Calculated properties

formula  symmetry  case  theory  average volume per atom [Å³/atom]  lab value
InScO3  P3m1  -  PBEsol  11.6  -
Li<sub>2</sub>HgSiTe<sub>4</sub>  I-42m  -  r2SCAN  30.6  -
Fe<sub>5</sub>Pt<sub>2</sub>Ni<sub>3</sub>  P2/m  -  PBEsol  11.9  -
stannite Cu2CdSnSe4  I-42m  -  PET-OMat-S (machine-learned potential)  25.3  volume = 24.26 Å³/atom (diffraction)
SrZrNi<sub>2</sub>Ga<sub>2</sub>  Imm2  under 0.5 GPa  SevenNet-0 (machine-learned potential)  18.7  -
Pt2MnGa  Fm-3m  -  r2SCAN  14.8  -
PbZn3Se2Te2  Cm  -1.2% biaxial strain in the (010) plane  PBE+D3  28.7  -
In<sub>3</sub>N<sub>2</sub>As  P3m1  -  PBE  20.0  -
Fe<sub>6</sub>Sn<sub>4</sub>C  P6<sub>3</sub>/mmc  -  PBE  14.9  -
Ga<sub>3</sub>As<sub>2</sub>Sb  P3m1  -  SevenNet-l3i5 (machine-learned potential)  25.6  -
Zn4SSe3  Cm  Cm order with 46% unlike pairs  PBE+D3  22.0  -
Nd<sub>2</sub>O<sub>2</sub>Te  P-3m1  -  PBEsol  20.1  Nd2O2Te (I4/mmm): volume = 20.75 Å³/atom (diffraction)
Sc<sub>5</sub>InN<sub>6</sub>  P4/mmm  -  PET-MAD-S 1.6 (machine-learned potential)  11.5  -
Sc<sub>3</sub>NiSi<sub>3</sub>  C2/m  biaxially strained by -3% in the (001) plane  BLYP  16.9  -
Pd4InBi  P-6m2  -  PBEsol  17.2  -
ordered ZnSe<sub>0.75</sub>Te<sub>0.25</sub>  P3m1  -  r2SCAN  24.2  -